Calculated properties

LuNbC2 (lutetium niobium carbide) (R-3m) / r²SCAN (remark: doubtful: it includes the strain energy of another functional's geometry) / formation energy: -0.74 eV per atom
In3AlO6 (indium aluminum oxide) (R3) / MACE-MPA-0 (machine-learned potential) (remark: without LO-TO splitting) / highest Γ-point phonon frequency: 607 1/cm
MgCdZnTe3 (magnesium cadmium zinc telluride) (P3m1), -0.5% biaxial strain parallel to (0001) / HSE06@PBE / calculated direct gap E_g,dir: 1.695 eV
In2Ga2AsSb3 (Cm) / r²SCAN / volume: 30.3 Å³/atom
beta-trigermanium tetranitride, ε_biax = +3% in the (0001) plane, all other strains zero / PBEsol (remark: without LO-TO splitting) / highest Γ-point phonon frequency: 822 1/cm; vs experiment: unstrained Ge3N4 (Fd-3m): highest zone-centre phonon = 856 cm⁻¹ (powder, Raman spectroscopy)
ferroelectric sodium nitrite, uniaxially strained by +2% along [010], zero transverse strain / PBE / ΔE vs. the undeformed cell: 0.636 meV/atom / uniaxial stress (+ tensile, − compressive): 1.131 GPa
alpha-Al2O3 (R-3c), -1.2% biaxial strain in the (0001) plane / PBE / electron band mass: 0.38 m₀
L12 LuPt3 / r²SCAN / DOS within ~0.2 eV of E_F: 0.642 states/eV per atom / average v_F: 4.268 10⁵ m/s
Cd2SnGeO6 (R3), constrained to the Zn2SnGeO6 lattice / PBEsol / electron band mass: 0.21 m₀
CoCl2 (cobaltous chloride), isolated sheet, under an in-plane biaxial strain of +2.4% / PBEsol / magnetization M: 1.00 μ_B/atom
PdFe3 (C2/m) / PBE (remark: not the ground state) / DOS within ~0.4 eV of E_F: 1.457 states/eV per atom / maximum local spin moment: 2.426 μ_B
SrIn4 (I4/mmm) / PBE (remark: doubtful: it includes the strain energy of another functional's geometry) / formation energy: -0.26 eV per atom
HfZr2Ta3N6 (hafnium zirconium tantalum nitride) (Pmm2) / PBE / formation energy: -1.27 eV per atom
AlBN2 (Pmm2), under 3 GPa pressure / PBE0 / calculated energy gap: 4.77 eV
Na4H3F (Pm-3m), +0.5% uniaxial strain along [110] / HSE06@PBE / calculated direct gap E_g,dir: 5.888 eV
Pb2SSe (R-3m), +3% biaxial strain parallel to (0001) / PBEsol (remark: without LO-TO splitting) / highest Γ-point phonon frequency: 180 1/cm